DFT results

crystal & symmetry & case & functional & remark & result & observed \\
\hline
monoclinic LaY$_5$As$_6$ & C2/m, no. 12 & - & r²SCAN & - & density of states within about 0.4 eV of the Fermi energy 0.079 states/eV per atom & - \\
Co3AuSb12 & R-3 & neutral Au-on-Sb antisite (next to 2 Co), 32-atom cell & GGA-PBEsol & - & density of states within about 0.4 eV of the Fermi energy 0.360 states/eV per atom & - \\
hexagonal SrPtGa & P$\bar{6}$m2, no. 187 & - & LDA & - & density of states within about 0.4 eV of the Fermi energy 0.620 states/eV per atom & - \\
TaWSe3Te & P-6m2 & neutral Ta vacancy, 36-atom cell & r²SCAN+rVV10 & - & density of states within about 0.4 eV of the Fermi energy 0.315 states/eV per atom & - \\
rhombohedral YRh$_4$Ga$_2$Al & R$\bar{3}$m, no. 166 & Vac$_\text{Rh}$ (q = 0) (14-fold site), calculated in a cell of 32 atoms & r²SCAN+SOC & - & density of states within about 0.4 eV of the Fermi energy 0.332 states/eV per atom & - \\
orthorhombic Fe$_3$Co & Cmmm, no. 65 & - & GGA-PBEsol & - & density of states within about 0.4 eV of the Fermi energy 0.734 states/eV per atom; spin polarization near the Fermi level 6.48 %; largest local spin magnetic moment μ$_{spin}$ 2.582 μ_B & - \\
tetragonal TiNbCo$_4$Al$_2$ & P$\bar{4}$m2, no. 115 & Vac$_\text{Nb}$ (q = 0), calculated in a cell of 32 atoms & r²SCAN & - & density of states within about 0.4 eV of the Fermi energy 0.717 states/eV per atom & - \\
monoclinic Si$_6$C$_5$Ge & Pm, no. 6 & Vac$_\text{C}$ (q = 0) (site 3 of 5), calculated in a cell of 24 atoms & r²SCAN & - & density of states within about 0.4 eV of the Fermi energy 0.107 states/eV per atom & - \\
tetragonal Sr$_2$FeAlO$_6$ & P4/mmm, no. 123 & - & r²SCAN+rVV10 & doubtful & density of states within about 0.4 eV of the Fermi energy 0.274 states/eV per atom; spin polarization near the Fermi level -34.33 % & - \\
monoclinic Nb$_2$Te$_3$ & P2$_1$/m, no. 11 & Vac$_\text{Te}$ (q = 0) (5-fold site), calculated in a cell of 30 atoms & HSE & - & density of states within about 0.4 eV of the Fermi energy 0.351 states/eV per atom & - \\
orthorhombic Ta$_4$W$_3$Mo & Pmmm, no. 47 & - & r²SCAN & - & density of states within about 0.4 eV of the Fermi energy 0.765 states/eV per atom & - \\
hexagonal TiIrGe & P$\bar{6}$2m, no. 189 & - & GGA-PBEsol & - & density of states within about 0.4 eV of the Fermi energy 0.697 states/eV per atom & - \\
cubic Sc$_4$As$_3$Se & Pm$\bar{3}$m, no. 221 & O$_\text{i}$ (q = 0), calculated in a cell of 32 atoms & BEEF-vdW & - & density of states within about 0.4 eV of the Fermi energy 0.223 states/eV per atom & - \\
orthorhombic Zr$_3$CrO & Cmcm, no. 63 & - & HSE12s & - & density of states within about 0.4 eV of the Fermi energy 0.560 states/eV per atom & - \\
monoclinic V$_5$S$_8$ (pentavanadium octasulfide) & C2/m, no. 12 & Mn$_\text{V}$ (site 3 of 3), on 1 of 10 sublattice sites & r²SCAN & doubtful: the cells may be in different spin or electronic states, so their differences needn't come from the stated change & density of states within about 0.4 eV of the Fermi energy 0.335 states/eV per atom & - \\
trigonal Sr$_3$Fe$_2$CoO$_9$ & P$\bar{3}$m1, no. 164 & Ta$_\text{Sr}$ (site 1 of 2), on 1 of 9 sublattice sites & WC & - & density of states within about 0.4 eV of the Fermi energy 0.336 states/eV per atom; spin polarization near the Fermi level -42.54 %; net magnetic moment of the simulation cell (spin only) 25.41 μ_B; largest local spin magnetic moment μ$_{spin}$ 2.801 μ_B & - \\
tetragonal HfTa$_5$C$_6$ & P4/mmm, no. 123 & Cl$_\text{C}$ (site 3 of 4), on 1 of 24 sublattice sites & LDA & - & density of states within about 0.4 eV of the Fermi energy 0.300 states/eV per atom & - \\
RhPt2B & Pmmn & neutral Rh vacancy, 32-atom cell & GGA-PBEsol & - & density of states within about 0.4 eV of the Fermi energy 0.685 states/eV per atom & - \\
monoclinic Zr$_2$Ta$_4$Mo$_2$SiGe$_3$ & C2, no. 5 & - & r²SCAN & - & density of states within about 0.4 eV of the Fermi energy 0.650 states/eV per atom; mixing energy relative to ZrTa$_2$MoSi$_2$ and ZrTa$_2$MoGe$_2$ in the Fmm2 structure 0.809 meV/atom & - \\
ScAs & P63/mmc & - & mBEEF & - & density of states within about 0.4 eV of the Fermi energy 0.114 states/eV per atom & - \\
tetragonal Sc$_2$AuAg$_3$ & P4mm, no. 99 & - & r²SCAN & - & density of states within about 0.4 eV of the Fermi energy 0.375 states/eV per atom & - \\
hexagonal Hf$_2$AsP & P6$_3$/mmc, no. 194 & - & SOGGA11 & - & density of states within about 0.4 eV of the Fermi energy 0.271 states/eV per atom & - \\
TiMnGa4 & P4/mmm & Nb substituting for Ti, 1 in 4 & HSE & - & density of states within about 0.4 eV of the Fermi energy 0.186 states/eV per atom & - \\
tetragonal Ta$_2$Co & I4/mcm, no. 140 & Pb$_\text{Ta}$, 25% Pb doping & LDA & - & density of states within about 0.4 eV of the Fermi energy 0.873 states/eV per atom & - \\
Pt4S2Se5Te & P3m1 & neutral Se vacancy (site 2 of 5), 36-atom cell & HSE12 & - & density of states within about 0.4 eV of the Fermi energy 0.194 states/eV per atom & - \\
tetragonal ZnV$_2$O$_4$ & - & - & LDA & - & density of states within about 0.4 eV of the Fermi energy 0.636 states/eV per atom; largest local spin magnetic moment μ$_{spin}$ 1.697 μ_B & ordered moment 0.65 μB (for V, 1.8 K, neutron powder diffraction) \\
hexagonal ScZnGe & P6$_3$/mmc, no. 194 & As$_\text{Ge}$, on 1 of 12 sublattice sites & HSE & - & density of states within about 0.4 eV of the Fermi energy 0.195 states/eV per atom & - \\
monoclinic Pt$_5$PdTe$_{12}$ & C2/m, no. 12 & Cl$_\text{Te}$ (site 1 of 4), on 1 of 24 sublattice sites & rVV10 & - & density of states within about 0.4 eV of the Fermi energy 0.423 states/eV per atom & - \\
orthorhombic Ag$_3$SiTe$_4$ & Pmn2$_1$, no. 31 & Vac$_\text{Si}$ (q = 0), calculated in a cell of 32 atoms & r²SCAN & - & density of states within about 0.4 eV of the Fermi energy 0.482 states/eV per atom & - \\
CaLa3Se4 & Pm-3m & - & r²SCAN & - & density of states within about 0.4 eV of the Fermi energy 0.517 states/eV per atom & - \\
BaMg2Zn2Ge2 & R-3m & Ga substituting for Ge, 1 in 8 & GGA-PBEsol & doubtful & density of states within about 0.4 eV of the Fermi energy 0.296 states/eV per atom & - \\
tetragonal Zr$_3$Ge$_2$ & P4/mbm, no. 127 & - & v2-sregTM & - & density of states within about 0.4 eV of the Fermi energy 0.717 states/eV per atom & - \\